DFT results

crystal  space group  system  measured  functional  remark  calculated band gap Eg [eV]
AgCNS  R3m  -  AgCNS (C2/c): band gap = 3.4 eV (powder, nanostructure, diffuse reflectance)  DFT-r2SCAN  -  2.58
Au2Ge2BiSb  Pm  +0.5% uniaxial strain along [001]  -  DFT-HSE06  doubtful: it relaxed to a cell whose proportions differ from the given one's by over 8%  0.00
intermetallic ZrRu2In  Fm-3m  -  -  rev-vdW-DF2  -  0.00
barium cadmium tantalate  P-3m1  -  -  DFT-HSE06  -  5.16
BaAgP  P-6m2  -4.5% uniaxial strain along [0001], other dimensions held  -  WC+SOC  -  0.00
tin arsenide Sn3As4  P-43m  -  -  TASK  -  1.18
intermetallic Sc6IrRu3Tl2  I4mm  -  -  vdW-DF  -  0.00
intermetallic CdNbCu4  F-43m  -  -  DFT-HSE06  -  0.00
orthorhombic strontium plumbate  -  -  band gap = 1.76 eV (optical)  r2SCAN50  -  3.70
dicalcium cuprate  Immm  -1% biaxial strain in the (100) plane  unstrained Ca2CuO3 (Immm): band gap = 1.7 eV (electron spectroscopy)  DFT-PBEsol  -  0.00
intermetallic Rh8CoNi  P2/m  -  -  AM05  -  0.00
intermetallic TiAgZnCd  P4mm  -  -  GAM  -  0.00